Simulation summary

Crystal; Symmetry; Theory; Result; measured
Ca3La2Rh2; C2/m; r²SCAN; "spectral extent of optical hyperbolicity 0.00 eV; average interband ε₂ between 800 and 2500 nm 32"; -
La3Zn3Ga8; C2/m; r²SCAN; "bare intraband plasma frequency ħω_p 4.07 eV; minimum unscreened ħω_p over polarizations 3.24 eV; lowest plasmon energy 13.42 eV; localised surface plasmon Q factor (−ε1/ε2) for 633 nm light 0.15; solar absorptivity of the opaque material 35 %; luminous transmittance of a 10 nm thick film 16 %"; -
KCd2MnBr8; P-1; r²SCAN+U+rVV10; "electron DOS effective mass 4.2 m_0; NC (300 K) 2.1e+20 per cm³; E(next same-spin CB) − E(lowest CB) 2.75 eV; energy separation to the opposite-spin conduction band minimum 2.60 eV; hole mass 1.8 m_0; mh* (DOS) 2.4 m_0"; -
CsGdBeTe3; Cmcm; r²SCAN+rVV10; "electron effective mass along a 0.40 m_0; c-axis electron effective mass 1.4 m_0; electron mass parallel to the b-axis 1.7 m_0"; -
Ba3O2(PO4); Cm; r²SCAN; volume per atom 19.1 Å³ per atom; -
Zr6CoP2; P-62m; r²SCAN; volume per atom 18.5 Å³ per atom; -
Y2AuGe3; Fmmm; r²SCAN; average interband ε₂ between 800 and 2500 nm 28; -
Y4NiCu3; Pmm2; r²SCAN; "yttrium 4d occupation number per atom 2.2; normalized first moment of the occupied Y 4d projected density of states about EF -1.91 eV; nickel 3d occupation number per atom 8.9; normalized first moment of the occupied Ni 3d projected density of states about EF -1.81 eV; copper 3d occupation number per atom 9.7; normalized first moment of the occupied Cu 3d projected density of states about EF -3.43 eV"; -
calcium chromate (CaCrO4); Cmcm; r²SCAN; "magnitude of CQ(Cr) 2.21 MHz; highest Cr NQR frequency 1.19 MHz"; CaCrO4 (I41/amd): quadrupole coupling = 4.55 MHz (for Cr, for ⁵³Cr, at 295 K, by nuclear magnetic resonance)
FeBi2; I4/mcm; r²SCAN; formation energy 0.36 eV per atom; -
La3Ir2Sn4; C2/m; r²SCAN; "bare intraband plasma frequency ħω_p 2.58 eV; minimum unscreened ħω_p over polarizations 1.86 eV; lowest plasmon energy 13.50 eV; solar absorptivity of the opaque material 50 %; luminous transmittance of a 10 nm thick film 28 %; spectral extent of optical hyperbolicity 0.00 eV"; -
Zr5Al; P4/mmm; r²SCAN; "CIELAB lightness L* 79; a* coordinate in CIELAB color space 1; b* (CIELAB color) 4; C*ab 4"; -
MnPaSbO6; P-31c; r²SCAN+U; formation energy -2.50 eV per atom; -
Cs2ZnF4; I4/mmm; r²SCAN; "in-plane (ab) electron effective mass 0.48 m_0; c-axis electron effective mass 0.46 m_0"; -
dicopper tin trisulfide (Cu2SnS3); Fdd2; r²SCAN; "C44 41.3 GPa; C55 41.4 GPa; C66 17.6 GPa"; -
Ti10GeBi6; P-31m; r²SCAN; "nearest-neighbour Ti–Ge distance 2.58 Å; dNN(Ti–Ti) 2.80 Å; nearest-neighbour Ti–Bi distance 2.83 Å"; -